crystal	space group	system	method	result	experimental value
Tl₃VI₆	R3, rhombohedral	-	r2SCAN+U+rVV10	density 5.85 g/cm³; energy above competing phases 69 meV/atom	-
Cs₃Zr₂I₉	P6₃/mmc, hexagonal	-	r2SCAN+rVV10	magnetic moment 0.0 μB/atom	-
AgMnTe₂	Pna2₁, orthorhombic	-	r2SCAN meta-GGA	volume 31 Å³/atom	-
TlFe2F7	P21	-	r2SCAN+U	formation energy -2.5 eV/atom	-
HgThF₆	P6̄m2, hexagonal	-	r2SCAN meta-GGA	calculated least direct gap 3.18 eV	-
c-sodium tetraselenophosphate	-	share: 21	PBE0 with 21% exact exchange	band gap by PBE0 with 21% exact exchange 2.53 eV	-
Ru₂CuBe₃	P3̄m1, trigonal	-	r2SCAN meta-GGA	bulk modulus 209 GPa	-
Na2Mn(SO4)F2	Cmcm	-	r2SCAN meta-GGA	density 3.12 g/cm³; energy above competing phases 25 meV/atom; cohesive energy 4.37 eV/atom	-
Hg2SO4	P2/c	-	HSE06 hybrid DFT	calculated band gap 3.2 eV	-
LT-LCO	-	-	r2SCAN+U	volume 8 Å³/atom	LiCoO2 (R-3m): volume = 8.06 Å³/atom (diffraction)
Cs2CoFeO6	Pm	-	r2SCAN+U	formation energy -1.1 eV/atom	-
ZrNi₄Cd	R3̄m, rhombohedral	-	r2SCAN meta-GGA	volume 13 Å³/atom	-
Mn₃Rh₂Ir₂	I4/mmm, tetragonal	-	DFT (PBE)	largest atomic moment 3.10 μB; magnetisation 0.00 T; size of the spin polarisation at Fermi level 0.0 %; lead of parallel spins over the best other order -382 meV per magnetic atom	-
HfCrB4	Cmmm	-	r2SCAN meta-GGA	volume 9 Å³/atom	-
Ba2NdAlO5	P21	-	HSE06 hybrid DFT	volume 17 Å³/atom	-
Mg₂PdO₄	Imma, orthorhombic	-	r2SCAN meta-GGA	density 4.77 g/cm³; cohesive energy 4.63 eV/atom	-